Computed values

HSE06 gives V4MoRh5 in P4/mmm a bulk modulus B of 275 GPa.
PET-OMAD-S (machine-learned potential) predicts that Ca2YZn3 in No. 123 has a bulk modulus B of 44 GPa.
PET-OMAD-S (machine-learned potential) gives Sr2Pt2GaAl in No. 72 a bulk modulus B of 55 GPa.
PBEsol gives V5RhPt4 in No. 123 a bulk modulus B of 268 GPa.
PET-OMAD-S (machine-learned potential) gives ScTa3Nb5 in No. 44 a bulk modulus B of 131 GPa.
PBEsol predicts that Ca6ZnAl in No. 139 has a bulk modulus B of 25 GPa.
PET-OMat-S (machine-learned potential) predicts that ZrNbMo2Cr4C4 in No. 107 has a bulk modulus B of 238 GPa.
PBEsol predicts that Al2WO6 in No. 162 has a bulk modulus B of 257 GPa.
SevenNet-l3i5 (machine-learned potential) predicts that FeBi2F8 in C2/m has a bulk modulus B of 66 GPa.
rigid-ion Morse (force field) predicts that magnesium titanate in No. 2 has a bulk modulus B of 73 GPa. Measurements on MgTiO3 (R-3) find a bulk modulus of 161 GPa (single crystal, high-pressure single-crystal X-ray diffraction).
PBEsol gives CsKCa2Bi2 in No. 99 a bulk modulus B of 17 GPa.
PET-OMAD-S (machine-learned potential) gives Rh3Zn2Al in No. 65 a bulk modulus B of 189 GPa.
SevenNet-0+D3(BJ) (machine-learned potential) gives LaTlI in No. 164 a bulk modulus B of 24 GPa.
PET-MAD-S 1.6 (machine-learned potential) gives Sc6Rh5Ge in No. 71 a bulk modulus B of 130 GPa.
PET-OMat-S (machine-learned potential) gives Ba3Mg2In7 in No. 166 a bulk modulus B of 32 GPa.
PBEsol predicts that CoNiZnGe in No. 216 has a bulk modulus B of 187 GPa.
PET-MAD-S 1.6 (machine-learned potential) gives LiGaS2 in I-42d a bulk modulus B of 46 GPa.
SevenNet-l3i5 (machine-learned potential) gives CdZn2S2Te in No. 156 a bulk modulus B of 52 GPa.
Stillinger-Weber (force field) predicts that Zn3CdHgSeTe4 in No. 6 has a bulk modulus B of 53 GPa.
PBEsol gives YSc2N in No. 166 a bulk modulus B of 75 GPa.
PET-OMat-S (machine-learned potential) predicts that AuNi3Sn3 in No. 8 has a bulk modulus B of 104 GPa.
PET-OMat-S (machine-learned potential) gives Yb4Ni8Sn3Pb in No. 123 a bulk modulus B of 96 GPa.
HSE06 gives Rh2Ir5Pt in No. 21 a bulk modulus B of 359 GPa.
PET-OMAD-S (machine-learned potential) predicts that Rh4As4Te3Se in No. 146 has a bulk modulus B of 127 GPa.